First-principles data

crystal; space group; case; theory; remark; result; experiment
V₄C₂InSn; No. 187; on the lattice of V4C2SnGe; PBEsol; -; "single-crystal elastic constant C33 356.1 GPa; single-crystal elastic constant C44 157.8 GPa; Poisson's ratio (Hill) 0.282; polycrystalline longitudinal sound velocity 6.630 km/s; S-wave velocity of the polycrystalline material 3.651 km/s; elastic-constant Debye temperature T_D 524.5 K"; -
CsIBr₆; No. 12; -; TM; -; ΔH_f -0.72 eV per atom; -
Ti₄CoRh; No. 123; -; SOGGA; -; average DOS within approximately ±0.2 eV of the Fermi level 0.684 states/eV per atom; -
V₂Cu₃Ni₃; No. 47; +3.6% uniaxial strain along [010]; PBEsol+SOC; -; magnetic moment 0.63 Bohr magnetons per atom; -
Zr₃Co₂PdAl₃; No. 189; -; HSEsol; -; calculated energy band gap 0.00 eV; -
rock-salt tin monoselenide; -; started as Pmmn; LDA; -; cell volume per atom 25.7 Å³ per atom; volume = 27.27 Å³/atom (diffraction)
HoSeH; No. 187; -; PBEsol; not the ground state; magnetic moment 1.31 Bohr magnetons per atom; -
TiMo₃W₂PtIr; No. 6; -; PBEsol; -; calculated energy band gap 0.00 eV; -
Mg₄Pt₂Ag; No. 166; -2.4% biaxial strain in the (0001) plane; SCAN; -; average DOS within approximately ±0.2 eV of the Fermi level 0.350 states/eV per atom; -
Cs₃SbO₄; No. 44; -; HSE06; doubtful; hole effective mass (harmonic mean over directions) 3.977 m0; -
AgCu₂PSe₄; No. 111; -; MACE-MPA-0 (machine-learned potential); without LO-TO splitting; highest phonon wavenumber at q = 0 (without LO–TO splitting) 368 cm⁻¹; -
Hf₄Mn₂Ir₄NiPtAl₄; No. 121; -; MN15-L; -; average DOS within approximately ±0.4 eV of the Fermi level 0.404 states/eV per atom; -
CaBiSeS; No. 160; -; mBEEF; -; ΔH_f -0.95 eV per atom; -
Ca2MoO5; C2; -2.25% biaxial strain in the (001) plane; mTASK; -; calculated direct band gap 4.160 eV; -
In₃B₃N₄P₂; No. 38; -; vdW-DF-cx; -; average DOS within approximately ±0.4 eV of the Fermi level 0.179 states/eV per atom; -
Zn₂GaMg; No. 51; +2% uniaxial strain along [001]; r2SCAN+SOC; -; average DOS within approximately ±0.2 eV of the Fermi level 0.300 states/eV per atom; -
SnSi₄O₉; No. 5; at 6 GPa; PBEsol; doubtful; conduction-band effective mass 1.49 m0; -
MgTi₃Fe₄; No. 166; -; AM05; doubtful: it includes the strain energy of another functional's geometry; ΔH_f -0.12 eV per atom; -
orthorhombic perovskite ScVO₃; -; +1% uniaxial strain along [010]; HSE06; -; calculated energy band gap 2.38 eV; -
Pd₂CdIn₅; No. 38; at 2 GPa; PBEsol; -; cell volume per atom 20.2 Å³ per atom; -
Ni4GaSn2Sb; I4/mmm; -; r2SCAN; -; "density 8.132 g/cc; average nearest-neighbor distance ⟨d_NN⟩ 2.496 Å; unit cell dimension a 5.120 Å; cell parameter along the c axis 10.34 Å; mean distance d_avg of the 6 nearest atoms from the Ga site 2.502 Å"; -
BaIrGa2; Cmcm; -; HSE06; -; calculated energy band gap 0.00 eV; -
CaMg₂S₃; No. 12; -; HSE06; -; calculated energy band gap 4.17 eV; -
HfZrSi₂C₄; No. 156; -; r2SCAN; -; "threshold energy for strong absorption (10 per micrometer) 1.249 eV; reflectance (589 nm) 26.68 %; real refractive index (589 nm) 2.800; imaginary part of the refractive index at 589 nm 0.914; real refractive index (193 nm) 2.672; imaginary part of the refractive index at 193 nm 2.112"; -